Calculated properties

1. zinc-blende beryllium selenide: DFT (LDA) low-frequency dielectric constant 7.6
2. RaB2H6 in R3m: DFT-PBEsol low-frequency dielectric constant 8.3
3. Li2SrO2 in P-3m1: DFT (r2SCAN) low-frequency dielectric constant 11.5
4. YZn2SbO6 in R3: DFT-PBEsol low-frequency dielectric constant 21.6
5. alpha-vanadium pentoxide, +3% biaxial strain in the (100) plane: DFT (r2SCAN) low-frequency dielectric constant 16.0; vs measured: unstrained V2O5 (Pmmn): static permittivity 13.84
6. K3F2Cl in P-3m1: DFT-PBEsol low-frequency dielectric constant 6.1
7. rhombohedral lanthanum gallate in R-3c, +2.4% uniaxial strain along [1-100]: DFT (r2SCAN) low-frequency dielectric constant 31.8; vs measured: unstrained LaGaO3 (orthorhombic, Pnma): static permittivity 25 (at 1 MHz)
8. Al2GeSe in I-42d: DFT (r2SCAN) low-frequency dielectric constant 12.2
9. KNaBa2Br6 in R3: DFT-PBEsol low-frequency dielectric constant 6.2
10. Na2HOBr in P21/m: DFT (r2SCAN) low-frequency dielectric constant 6.5
11. Li6AsP in P-3m1, 2 + 2 superlattice: DFT-PBEsol low-frequency dielectric constant 11.8
12. Sr3CaCl8 in Pm-3m: DFT-PBEsol low-frequency dielectric constant 8.5
13. NaTlS3 in Cm: DFT-PBEsol (remark: doubtful) low-frequency dielectric constant 17.7
14. Ba2BiTaO6 in C2/m: DFT-PBEsol low-frequency dielectric constant 79.0
15. Ba6ZrSe5S3 in Fmm2: DFT (r2SCAN) low-frequency dielectric constant 13.6
16. tetragonal zinc diphosphide, +1% biaxial strain in the (001) plane: DFT (r2SCAN) low-frequency dielectric constant 10.0; vs measured: unstrained ZnP2 (P21/c): static permittivity 9.3 (along c)
17. BaScAgS2Se in Cmcm, at 3 GPa: DFT-PBEsol (remark: doubtful) low-frequency dielectric constant 22.5
18. Ga2Se2Te in I41md, -0.5% uniaxial strain along [001]: DFT-PBEsol low-frequency dielectric constant 10.1
19. Mg4SSe2Te in P-4m2, +1.6% uniaxial strain along [110], other dimensions held: DFT-PBEsol low-frequency dielectric constant 7.6
20. MgO in R3m: r²SCAN+D4 low-frequency dielectric constant 5.6; vs measured: MgO (phase not stated): static permittivity 9.65 (298 K, 10 kHz to 1 MHz)
21. KAg3SnSe4 in P-43m: r²SCAN+D3(BJ)-ATM low-frequency dielectric constant 8.7
22. YVO4 in I41/amd: r²SCAN+D3(BJ) low-frequency dielectric constant 11.0; vs measured: static permittivity 11.03 (polycrystal, microwave TE01δ resonator)
23. dipotassium ditelluride in Pbam: DFT (r2SCAN) (remark: doubtful) low-frequency dielectric constant 11.2
24. CsCaH2F in P4/mmm: DFT-PBEsol low-frequency dielectric constant 9.4